Simulation summary

| Compound | Symmetry | Case | experiment | Method | Remark | Result |
|---|---|---|---|---|---|---|
| tetragonal Ir-Be compound Ir2Be | No. 140 | - | - | DFT (PBE) | - | volume 12.3 Å³ per atom |
| orthorhombic MgGeN2 | - | - | density = 4.41 g/cm³ (X-ray density, X-ray powder diffraction) | r2SCAN meta-GGA | - | density 4.39 g/cm³; energy above competing phases -251 meV/atom |
| Al3Sc with 3.6% Hf substituted for Sc | - | - | - | DFT (PBE) | - | antiphase boundary energy on the glide plane 511 mJ/m²; antiphase boundary energy on the cross-slip plane 311 mJ/m²; change of the lattice constant by the solute -0.111 %; site-exchange energy 3.28 eV |
| r-BN | - | - | BN (hexagonal (layered), P63/mmc): smallest direct gap = 6.42 eV (film, 300 K, photocurrent excitation spectroscopy) | r²SCAN+D4 | - | calculated least direct gap 5.35 eV |
| orthorhombic Ca-La-Pt compound CaLa2Pt2 (0 0 1) surface | No. 59 | - | - | r²SCAN+rVV10 | - | surface energy 0.54 J/m² |
| trigonal CdCl2 (cadmium chloride) | No. 162 | - | - | r²SCAN+D4 | - | net moment 0.00 μB per atom |
| SiC: 4H-SiC with 3 C and 1 H added, and 1 Si removed, in charge state +1, structure b03eb7 | - | - | - | Our DFT code (PBEsol) | - | energy from the start -10.00 eV |
| tetragonal BaRe2Si2 (barium rhenium silicide) | No. 139 | - | - | r2SCAN meta-GGA | - | volume 20.6 Å³ per atom |
| NaBa2IO6 | Fm-3m | - | - | the study of doping limits (r²SCAN+rVV10, against HSE06's band edges) | - | p-type doping limit above the valence-band top 0.65 eV |
| trigonal Li2SrO2 (lithium strontium oxide) | No. 164 | (0001) slab | - | r2SCAN meta-GGA | - | surface energy 0.81 J/m² |
| Ni3RhGa3Ge | R3 | (10-11) surface | - | r2SCAN meta-GGA | on the second side of (10−11), nearest to Ni | energy of CH4's fragments side by side in r2SCAN 0.84 eV |
| 10-micron 4H-C film with a doping level of 1E16/cm³ | - | - | - | VASP (mBJ) | an upper limit | log10 of the tunnelling current at breakdown -20 A/cm² |
| hexagonal Ni-Ti-Al compound Ni2TiAl (10-10) surface | No. 194 | spin polarisation off | - | r2SCAN meta-GGA | - | surface energy 2.44 J/m² |
| cubic Mg-Pt compound MgPt2 | No. 227 | - | - | DFT-LDA | - | volume 16.7 Å³ per atom |
| tetragonal SiPoO4 | No. 141 | - | - | r2SCAN meta-GGA | - | volume 12.4 Å³ per atom |
| LaBi2 | Cmcm | no spin | - | r2SCAN meta-GGA | - | energy of formation -0.85 eV per atom |
| NaLiMoO4 | Pnma | - | - | r2SCAN meta-GGA | - | density 3.30 g/cm³; energy above competing phases 60 meV/atom; cohesive energy 5.03 eV/atom |
| KPbBr3 | R-3 | - | - | r²SCAN+rVV10 | - | density 4.26 g/cm³; energy above competing phases 40 meV/atom; cohesive energy 3.08 eV/atom |
| tetragonal Li-Sc-Bi compound LiScBi | No. 129 | - | - | r²SCAN+rVV10 | - | calculated band gap 0.00 eV |
| Pt3P2 | R-3m | - | - | r2SCAN meta-GGA | - | energy of formation -0.25 eV per atom |
| rhombohedral KTa(BO3)2 | No. 148 | - | - | r²SCAN+U, scaled to measurement | - | energy of Mn⁴⁺'s ²E line from r2SCAN+U 1.85 eV |
| Ho2CF2 | P-3m1 | - | - | r2SCAN meta-GGA | - | density 8.78 g/cm³; energy above competing phases -101 meV/atom |
| cubic Li-Pt-Sn compound Li2PtSn | No. 216 | - | - | DFT (PBE) | - | energy of formation -0.65 eV per atom |
| ullmannite-type PdSbS | P213 | (100) surface | - | r²SCAN+rVV10 | - | surface energy 0.69 J/m² |
| tetragonal PbLu3V4O16 (lead lutetium vanadium oxide) | No. 122 | - | - | r2SCAN meta-GGA | - | volume 13.1 Å³ per atom |
| rhombohedral YOF | - | - | - | r²SCAN+rVV10 | - | hole self-trapping energy 0.94 eV; depth of the self-trapped hole's level 2.71 eV; hole hopping barrier 0.15 eV |
| Ni3ZnC | Pm-3m | (310) surface, no spin | - | r²SCAN+rVV10 | - | surface energy 2.26 J/m² |
| orthorhombic LaErO3 (lanthanum erbium oxide) | No. 62 | - | volume = 15.00 Å³/atom (diffraction) | r2SCAN meta-GGA | - | volume 14.9 Å³ per atom |
| tetragonal BaNi2B2 (barium nickel boride) | No. 139 | (0 0 1) slab, spin polarisation off | - | r2SCAN meta-GGA | - | work function 2.22 eV |
| cubic Ba-Pd-Bi compound Ba2PdBi (1 1 1) surface | No. 225 | - | - | r2SCAN meta-GGA | perhaps lowered by a distortion | surface energy 0.18 J/m² |
| Ni2GaGe2Sb | R-3m | - | - | r2SCAN meta-GGA | - | net moment 0.00 μB per atom |
| Ag on Ag(100) at +2% strain, at 360 K and 30 ML/s | - | - | - | PBE hop and exchange barriers with kinetic Monte Carlo | - | atoms swapped into the seed 0.0 % |